GGA-PBE gives trigonal LiNbO3 (remark: doubtful) a hole effective mass (harmonic mean over directions) of 1.913 m₀.
PET-OMat-S (machine-learned potential) gives orthorhombic ZrTi2TaSi8 (#21) a formation enthalpy of -0.51 eV/atom.
r²SCAN gives AuCu5Sn6 (P-3m1) (at 2 GPa) a volume of 18.9 A^3/atom.
GGA-PBE gives antifluorite Rb2Se (Fm-3m) (remark: without LO-TO splitting) a highest-frequency Γ mode without LO–TO splitting of 93 cm-1.
GGA-PBEsol predicts that rhombohedral BiAlO3 (#161) (uniaxially strained by -1.2% along [0001]) (remark: doubtful) has a maximum first-shell bond length around oxygen of 1.962 Å.
GGA-PBE predicts that CsCl-type TiFe has a mean carrier speed at the Fermi energy of 4.206 10⁵ m/s.
GGA-PBEsol gives Hf3InN4 (Pm-3m) a volume of 11.8 A^3/atom.
optB88-vdW predicts that CuAu-I-type PtMn (biaxial ε_∥ = +1%, (110) plane) (remark: not the ground state) has a volume of 15.2 A^3/atom. As measured, unstrained PtMn (P4/mmm) has a volume of 13.79 Å³/atom (diffraction).
GGA-PBEsol predicts that orthorhombic ordered In0.75Ga0.25 (#65) (at 2 gigapascals) has a lowest zone-center optical phonon frequency (negative if imaginary) of 35.42 cm-1.
GGA-PBE gives monoclinic ordered Cd0.25Zn0.75O (#8) (uniaxially strained by +2% along [100]) an energy relative to the unstrained structure of 1.522 meV per atom and a uniaxial stress σ (positive in tension) of 1.905 GPa.
MACE-MPA-0 (machine-learned potential) gives trigonal S2MoO9 (#164) (remark: without LO-TO splitting) a highest-frequency Γ mode without LO–TO splitting of 914 cm-1.
PBE+D3(BJ) predicts that In4Te2SeS (P3m1) (-0.5% uniaxial strain along [11-20]) has a mean strain normal to the load axis of 0.148 %.
LDA predicts that rhombohedral Pb5Sn2S5Se2 (#160) (biaxial ε_∥ = +3%, (10-10) plane) has a volume of 25.7 A^3/atom.
RPBE predicts that rhombohedral FeF3 (remark: not the ground state) has a volume of 12.7 A^3/atom. When it is measured, the volume is 12.98 Å³/atom (diffraction).
GGA-PBE predicts that TiTaAl4 (Amm2) (+1% biaxial strain in the (010) plane) has an electronic density of states near the Fermi level (within about 0.2 eV) of 0.440 states/eV per atom, an energy relative to the unstrained structure of 2.339 meV per atom and a mean in-plane stress σ_∥ (positive = tensile) of 2.232 GPa.
GGA-PBE predicts that monoclinic Pt5Pd3Si8 (#6) (at 3 gigapascals) has an electronic density of states near the Fermi level (within about 0.4 eV) of 0.249 states/eV per atom.